DFT results

Formula, Symmetry, System, experiment, Theory, Effective mass of electrons [m_e]
trigonal Sc2TeO6, P321, -, -, r2SCAN+rVV10, 0.96
orthorhombic TlGeCl3, Pna21, -, -, "r2SCAN+rVV10, without spin-orbit coupling, over all directions", 0.94
CaC2-III, C2/m, -, -, "r2SCAN, without spin-orbit coupling, over all directions", 0.52
orthorhombic Tl2GeO3, Cmc21, -, -, "HSE06 with spin-orbit coupling where it matters, over all directions", 0.43
triclinic Pb16HgZr15O48, P1, -, -, "r2SCAN, without spin-orbit coupling, over all directions", 17.94
corundum-type Ga2O3, -, -, "Ga2O3 (alpha (corundum, rhombohedral), R-3c): electron mass 0.297 m_e (film, in the basal plane, infrared ellipsometry)", HSE06 with spin-orbit coupling where it matters, 0.26
alpha-quartz-type GaAsO4, P3121, -, -, r2SCAN+rVV10, 0.42
Li2MgGeS4, I-4, -, -, "r2SCAN, without spin-orbit coupling, over all directions", 1.07
orthorhombic MgBe3S4, Pmn21, -, -, r²SCAN, 0.50
orthorhombic MgSiN2, Pmc21, -, -, "HSE06 with spin-orbit coupling where it matters, over all directions", 0.39
rock-salt BaO, Fm-3m, -, "BaO (phase not stated): electron mass 0.86 m_e (500 to 700 K, polaron, Hall mobility)", "r2SCAN, without spin-orbit coupling, over all directions", 0.51
triclinic Ca4MgSn5F30, P-1, -, -, r²SCAN, 0.77
delafossite LaCuO2, -, -, -, "r2SCAN, over all directions", 0.80
InAlO3, Pna21, -, -, "HSE06 with spin-orbit coupling where it matters, over all directions", 0.32
tetragonal KGaO2, I-42d, -, -, "r2SCAN, over all directions", 0.41
monoclinic Ga4Al2O9, C2/m, carriers: electrons, -, "HSE06 with spin-orbit coupling where it matters, over all directions", 0.33
scheelite-type YAsO4, -, -, -, "HSE06 with spin-orbit coupling where it matters, over all directions", 0.49
rhombohedral YAuO2, R-3m, -, -, "r2SCAN, without spin-orbit coupling, over all directions", 0.44
orthorhombic SbO(AsO4), P212121, carriers: electrons, -, "HSE06 with spin-orbit coupling where it matters, over all directions", 0.42
orthorhombic BaCaHfO4, Cmcm, -, -, r²SCAN, 1.42
orthorhombic Cd(OH)F, P212121, -, -, "r2SCAN+rVV10, without spin-orbit coupling, over all directions", 0.39
BaAl4O7, Pmn21, -, -, "HSE06 with spin-orbit coupling where it matters, over all directions", 0.42
monoclinic BeSi4O9, Cc, -, -, "HSE06 with spin-orbit coupling where it matters, over all directions", 0.55
orthorhombic InAsO4, Pnma, -, -, r2SCAN+rVV10, 0.34